Calculated properties

Bi substituting for Si in GeSiO4 (Cmmm) (1 in 4) was studied in DFT (PBEsol) (remark: doubtful), where its ΔE$_{sub}$ equals 7.68 eV.

Li$_2$RhPtGa$_4$ (No. 166) was studied in DFT (PBE), where its DOS near E$_F$ (about ±0.4 eV) equals 0.330 states/eV per atom.

Au3In2GaSb2 (Pmm2) was studied in PET-OMAD-S (machine-learned potential), where its B$_0$ equals 68 GPa.

Within r2SCAN meta-GGA, a neutral H interstitial in HfCo2 (Fd-3m) (24-atom cell) is found to have a DOS near E$_F$ (about ±0.4 eV) of 0.722 states/eV per atom, an electron spin polarization in an energy window around E$_F$ of -27.12 % and a maximum site-projected spin moment of 1.320 μB.

ThCd$_2$ (11-20) (No. 191) (film thickness 10.0 Å) was studied in DFT (PBEsol), where its calculated E$_g$ equals 0.00 eV.

A freestanding sheet of W$_3$MoS$_7$Te (No. 8) (1L nanosheet) was studied in r2SCAN+D3(BJ), where its ΔH$_f$ equals -0.79 eV per atom.

Within revPBE, ordered Sn$_{0.5}$Ge$_{0.5}$Te (010) (No. 8) (film thickness 6.4 Å) is found to have a surface energy σ of 0.27 J/m2.

Within r2SCAN+D3(BJ), the neutral tungsten vacancy (next to 6 S) in WSeS (No. 164) (supercell of 36 atoms) is found to have an average outward displacement of the defect's nearest neighbors of 0.040 Å and a displacement d$_{max}$ of the most displaced host atom of 0.319 Å.

ordered InSe$_{0.5}$S$_{0.5}$ (No. 160) was studied in r2SCAN+D4 (remark: doubtful: it includes the strain energy of another functional's geometry), where its ΔH$_f$ equals -0.70 eV per atom.

Within PBE+D3(BJ), neutral selenium on the sulfur site (site 3 of 3) in Nb$_2$W$_2$S$_3$Se$_5$ (No. 156) (supercell size: 36 atoms, reference: pure elements) is found to have a ΔE$_f$ of 0.53 eV.

Experimentally, MgTe (F-43m) has a band gap of 3.6 eV. Within HSE06@PBE, MgTe (No. 181) is found to have a calculated lowest direct band-gap energy E$_{dir}$ of 2.468 eV.

A freestanding sheet of SnO was studied in HSE06+D3(BJ), where its electron affinity (EA) equals 2.10 eV.

Within HSE06@PBE, a slab cut parallel to the (101) plane of HfO$_2$ (about 9 Å thick, with sulfur in place of the outermost oxygen) is found to have a calculated E$_g$ of 3.61 eV.

Within r2SCAN meta-GGA, a sheet of PTaC2 (P3m1) (2 layers) (remark: doubtful) is found to have a WF of 5.93 eV.

Within PET-OMat-S (machine-learned potential), Cl substituting for N (site 1 of 7) in Hf7ZrCN7 (P1) (1 in 14) is found to have a ΔE$_{sub}$ of 3.79 eV.

NaLi3Cu4O4 (Imm2) was studied in PBEsol+U (remark: doubtful: it includes the strain energy of another functional's geometry), where its alloy formation enthalpy from the I4/mmm parent compounds LiCuO and NaCuO equals 47.35 meV/atom.